Q: What does DD-r²SCANH+SOC give for ordered ZnS0.75Se0.25 (P-4m2) (at p = 8 GPa)?
A: The calculated minimum direct energy gap is 3.865 eV.

Q: What does CAM-B3LYP+SOC give for ordered SnS0.4Se0.6 (I4/mmm) (constrained to the Pb5S2Se3 lattice)?
A: The calculated minimum direct energy gap is 2.446 eV.

Task: estimate the TASK result for chalcopyrite AgGaSe2 (I-42d).
Answer: calculated minimum direct energy gap 1.497 eV
In the lab, it shows a band gap of 1.8 eV (chalcopyrite, 298 K).

Q: What does r2SCAN meta-GGA give for ordered Mg0.2Cd0.4Zn0.4Se (Imm2)?
A: The calculated minimum direct energy gap is 1.584 eV.

Task: estimate the evGW0@PBEsol result for MgZn5S3Se3 (P3m1).
Answer: calculated minimum direct energy gap 2.966 eV

Task: estimate the revM11 result for Cs2S (dicesium sulfide) (Fm-3m).
Answer: calculated minimum direct energy gap 6.733 eV

Task: estimate the B1WC result for RbBr3 (rubidium tribromide) (P-1) (constrained to the KBr3 lattice).
Answer: calculated minimum direct energy gap 2.813 eV

Q: What does HSE06 hybrid DFT give for wurtzite cadmium(II) telluride (P6_3mc) (uniaxial [0001] strain of -0.5%)?
A: The calculated minimum direct energy gap is 1.562 eV, the ΔE vs. the undeformed cell is 0.150 meV per atom and the uniaxial stress (tension positive) is -0.274 GPa.
In the lab, CdTe (P63mc) shows a band gap of 1.47 eV (film, UV-Vis absorption).

Task: estimate the HSE06 hybrid DFT result for pyrochlore lutetium dititanate.
Answer: calculated minimum direct energy gap 4.360 eV

Task: estimate the B3PW91 result for LiGaO2 (lithium metagallate) (I4_1/amd).
Answer: calculated minimum direct energy gap 5.785 eV
When LiGaO2 (orthorhombic, Pna21) is measured, the band gap is 5.6 eV.

Task: estimate the PBEsol0 result for Sc4Se3O4 (Amm2) (remark: doubtful: the k-mesh, or the interpolation on it, may be too coarse).
Answer: calculated minimum direct energy gap 2.180 eV

Task: estimate the DFT (PBEsol) result for ordered MgSe0.5Te0.5 (R-3m).
Answer: calculated minimum direct energy gap 1.301 eV

Q: What does revM06 give for KRhS2 (P-3m1)?
A: The calculated minimum direct energy gap is 4.134 eV.

Task: estimate the TM result for ScAl5N6 (P3m1).
Answer: calculated minimum direct energy gap 2.918 eV

Q: What does r²SCAN+D3(BJ) give for beta-As2Te3 (R-3m)?
A: The calculated minimum direct energy gap is 0.292 eV.
Experiment gives As2Te3 (C2/m) a band gap of 1.0 eV (298 K).

Task: estimate the HSE06 hybrid DFT result for SrHfPdAs2 (I-4m2).
Answer: calculated minimum direct energy gap 0.541 eV

Task: estimate the HSE06 hybrid DFT result for ordered MgS0.5Se0.5 (P-4m2) (+1.5% biaxial (100) strain at constant perpendicular cell length).
Answer: calculated minimum direct energy gap 3.677 eV

Q: What does HSE06 hybrid DFT give for Be4IrAl (F-43m)?
A: The calculated minimum direct energy gap is 1.438 eV.

Q: What does SCAN0 give for MgP4 (P21/c)?
A: The calculated minimum direct energy gap is 2.177 eV.

Task: estimate the DFT (PBEsol) result for Y2ScInN4 (Pmm2).
Answer: calculated minimum direct energy gap 0.747 eV

Q: What does evGW0@r²SCAN give for Sr2SiO4 (P21/m) (at 4 GPa)?
A: The calculated minimum direct energy gap is 7.551 eV.

Task: estimate the HSE06 hybrid DFT result for CsMgAgTe2 (I-4m2).
Answer: calculated minimum direct energy gap 2.479 eV

Q: What does SCAN give for Ba2TlNbO6 (Fm-3m)?
A: The calculated minimum direct energy gap is 2.835 eV.

Task: estimate the HSE06 hybrid DFT result for Pb3STe2 (Imm2) (on the lattice of Hg3STe2) (remark: doubtful: the cells may differ in a second way, such as a distortion that only some of them made, so their differences needn't come from the stated change).
Answer: calculated minimum direct energy gap 0.679 eV

Q: What does DFT-LDA give for Sr2AsI (R-3m)?
A: The calculated minimum direct energy gap is 1.555 eV.

Task: estimate the HSE06 hybrid DFT result for B2NAs (R3m) (remark: doubtful).
Answer: calculated minimum direct energy gap 0.701 eV

Task: estimate the DFT-LDA result for TiSiC2 (P6_3mc).
Answer: calculated minimum direct energy gap 0.971 eV

Task: estimate the HSE06 hybrid DFT result for VPtGa (F-43m).
Answer: calculated minimum direct energy gap 1.255 eV

Task: estimate the HSE06 hybrid DFT result for In2SnTeO8 (Cmmm).
Answer: calculated minimum direct energy gap 2.558 eV

Task: estimate the HSE06 hybrid DFT result for BaSrAl2Ga2O8 (P-3) (+0.5% biaxial strain in the (0001) plane).
Answer: calculated minimum direct energy gap 5.355 eV

Task: estimate the HSE06 hybrid DFT result for Li2ZnSiS4 (I-4).
Answer: calculated minimum direct energy gap 4.546 eV

Task: estimate the HSE06 hybrid DFT result for wolframite-type InVO4 (P2/c).
Answer: calculated minimum direct energy gap 3.038 eV